Simulation summary

| compound | symmetry | system | experimental value | theory | remark | result |
|---|---|---|---|---|---|---|
| FeNi2Pt | P-3m1, No. 164 | - | - | AM05 | - | electronic DOS in a window of about ±0.2 eV centered on the Fermi energy 1.111 states/eV per atom; mean carrier speed at the Fermi energy 3.017 10⁵ m/s; spin polarisation of the electronic states near the Fermi level -64.89 %; maximum site-projected spin moment 2.691 Bohr magnetons |
| BiCd2O6Ta | R-3, No. 148 | -1% (0001) biaxial strain | - | LAK | doubtful | hole effective mass (harmonic mean over directions) 0.725 m_e |
| In3NTe3 | P-62m, No. 189 | same cell size and shape as Sc3NTe3 | - | PBE | - | electronic DOS in a window of about ±0.2 eV centered on the Fermi energy 0.516 states/eV per atom |
| C2NNbW2 | P3m1, No. 156 | - | - | LDA | - | calculated band gap 0.00 eV |
| zinc-blende GaAs | F-43m | +2% uniaxial strain along [111], other dimensions held | - | PBE | - | wavenumber of the lowest-lying optical phonon at the Brillouin zone centre (negative if imaginary) 245.4 cm^-1 |
| Cd3Se2Te | Immm | - | - | WC | - | average volume per atom 24.3 Å³/atom |
| h-boron nitride | - | uniaxially strained by +0.75% along [0001] | unstrained BN (P63/mmc): volume = 9.04 Å³/atom (diffraction) | rev-vdW-DF2 | - | average volume per atom 9.0 Å³/atom |
| Co2NiSi6 | P-3m1, No. 164 | - | - | GFN1-xTB (tight binding) | - | average volume per atom 14.0 Å³/atom |
| RhRu2 | P-3m1, No. 164 | - | - | r²SCAN | - | electronic DOS in a window of about ±0.2 eV centered on the Fermi energy 1.045 states/eV per atom; mean carrier speed at the Fermi energy 5.441 10⁵ m/s |
| ordered ZnSn0.5Ge0.5O3 | R3, No. 146 | - | - | PBE | - | enthalpy of formation -1.49 eV per atom |
| ordered Ba0.5Sr0.5HfO3 | P4/mmm, No. 123 | - | - | SevenNet-l3i5 (machine-learned potential) | - | enthalpy of formation -3.38 eV per atom |
| BaO6PbZr2 | Pmm2, No. 25 | uniaxially strained by -1.2% along [100] | - | PBE | doubtful | hole effective mass (harmonic mean over directions) 1.615 m_e |